{"formula": "Ti2CN", "sg": "R-3m", "case": "(11-20) surface, 9.0 Å film", "xc": "GGA-PBEsol", "surface formation energy [J m⁻²]": 3.50}
{"formula": "orthorhombic GaInCdSe4", "sg": "P222", "xc": "GGA-PBEsol", "bulk elastic modulus [GPa]": 37}
{"formula": "monoclinic AlGa2InO6", "sg": "Cm", "case": "substitutional Zn on the Ga site (Zn_Ga) (4-fold site), 1 in 8", "xc": "GGA-PBEsol", "cell parameter a [Å]": 12.41, "unit-cell parameter b [Å]": 3.078, "c-axis length [Å]": 5.963, "average nearest-neighbor distance at the 4-coordinate dopant site [Å]": 1.974, "ΔV_atom/V_atom [%]": 0.636}
{"formula": "Ga4PAs3", "sg": "R3m", "xc": "HSE03", "calculated minimum direct band gap [eV]": 1.132, "experiment": "Ga4PAs3 (alloy, F-43m): band gap = 1.72 eV (film, photoluminescence)"}
{"formula": "(010) orthorhombic tin(II) sulfide surface", "sg": "Pnma", "case": "8.0 Å film", "xc": "HSE03", "conduction band minimum below the vacuum level [eV]": 3.92, "experiment": "SnS (Pnma): electron affinity = 3.65 eV (single crystal, 300 K, XPS and IPES)"}
{"formula": "trigonal ordered SnS1.5Te0.5", "sg": "P3m1", "case": "substitutional Bi on the Te site (Bi_Te), 1 in 4", "xc": "PET-MAD-S 1.6 (machine-learned potential)", "remark": "doubtful: it includes the strain energy of another functional's geometry", "substitution energy E_sub [eV]": 0.30}
{"formula": "monoclinic ordered Sn0.75Si0.25", "sg": "Cm", "xc": "vdW-DF-C09", "V/N [Å³/atom]": 31.6}
{"formula": "Ti6Ir7Al16", "sg": "Fm-3m", "case": "neutral Ti-on-Al antisite (13-fold site), 29-atom cell, from the pure elements", "xc": "GGA-PBE", "energy of formation [eV]": -0.20}